crystal  symmetry  functional  volume [Å^3/atom]  lab value
Sb4SeS3Te2  Pm, No. 6  r2SCAN+D4  28.2  -
YScInN3  Imm2, No. 44  PET-OMat-S (machine-learned potential)  13.1  -
α-Sr2VO4  I4/mmm, No. 139  PBEsol  12.9  volume 13.22 Å³/atom (diffraction)
cadmium selenide  P4/nmm, No. 129  PBE+D3(BJ)  24.2  CdSe (P63mc): volume 28.05 Å³/atom (diffraction)
NbWMo2O8  P1, No. 1  LDA  11.0  -
silicon diselenide  I-42d, No. 122  WC  25.3  SiSe2 (Ibam): volume 28.25 Å³/atom (diffraction)
CoNiSi4  P4/nmm, No. 129  PET-OMat-S (machine-learned potential)  13.0  -
In3GaSe5S  P1, No. 1  PBE  25.0  -
TiSi2O6  C222  SevenNet-l3i5 (machine-learned potential)  16.0  -
TiCoSi  P-62m, No. 189  PBE  13.0  -
cuprous oxide  Pn-3m, No. 224  PET-OMAD-S+D3(BJ) (machine-learned potential)  12.2  volume 12.97 Å³/atom (diffraction)
Ca2Ti3O8  C2/m, No. 12  PBEsol  12.1  -
molybdenum trioxide  Ama2, No. 40  PET-OMAD-S+D3(BJ) (machine-learned potential)  15.3  MoO3 (Pnma): volume 12.69 Å³/atom (diffraction)
Ga3Al2As5  Imm2, No. 44  PBE  23.8  -
ScInSi2O7  C2  r2SCAN  11.8  -
Na3LiB4O8  P1, No. 1  SevenNet-l3i5 (machine-learned potential)  12.7  -
cubic tin monophosphide  -  PBEsol  20.9  -
Ta7NbC2N2  Pm, No. 6  PET-OMat-S (machine-learned potential)  13.8  -
BaPbSr2Hf4O12  P4/mmm, No. 123  SevenNet-l3i5+D3(BJ) (machine-learned potential)  14.2  -
Mg2GeSiN4  Pc  PBEsol  11.2  -
TiW  Cmmm, No. 65  EAM (force field)  16.8  -
BiSbSe3  R3m  PBE+D3(BJ)  27.2  -
In4GaSb5  Cm  PBE  34.8  -
L12 TaCo3  Pm-3m  r2SCAN  11.7  volume 12.36 Å³/atom (diffraction)